Experimentally, unstrained Sn4SSe3 (alloy, Pnma) has a band gap of 0.99 eV (77 K). Sn4SSe3 [Pm] (uniaxial strain ∥ [001]: +2%, transverse dimensions constant) was studied in HSEsol, where its calculated direct band gap equals 1.257 eV.
Within PBE, CsYSn2O6 [P4/mmm] is found to have a calculated direct band gap of 1.352 eV.
HfSi7C8 [P3m1] was studied in LDA, where its calculated direct band gap equals 1.350 eV.
Ba2NF [P-3m1] (+4.5% (0001) biaxial strain) was studied in HSE06@PBE, where its calculated direct band gap equals 2.570 eV.
Al2TaNbO8 [Cm] (-2.4% (010) biaxial strain) was studied in HSE06@PBE, where its calculated direct band gap equals 5.959 eV.
Sc3GaO6 [R3] (at 10 GPa) was studied in PBE0, where its calculated direct band gap equals 6.861 eV.
Within PBEsol, W2Mo2S7Se [P3m1] (-2% (0001) biaxial strain) is found to have a calculated direct band gap of 1.353 eV.
NaLiB2O4 [I-4] was studied in PBE, where its calculated direct band gap equals 6.750 eV.
In experiments on WSSe (alloy, P63/mmc), the optical gap is 1.77 eV (1 layer, micro-photoluminescence peak). WSSe [R3m] was studied in HSE06@PBE, where its calculated direct band gap equals 2.396 eV.
Within PW91, MoSSe [P-6m2] (-2.4% biaxial strain in the (0001) plane) is found to have a calculated direct band gap of 1.222 eV.
Measurements on unstrained Al2SiO5 (Pnma) find a band gap of 9.1 eV (single crystal, XPS valence edge plus core-level electron energy loss onset). Within PBEsol, sillimanite (Al2SiO5) (-3% (100) biaxial strain) is found to have a calculated direct band gap of 5.315 eV.
Within HSE06@PBE, an atomically thin sheet of PbSnBr4 is found to have a calculated direct band gap of 3.443 eV.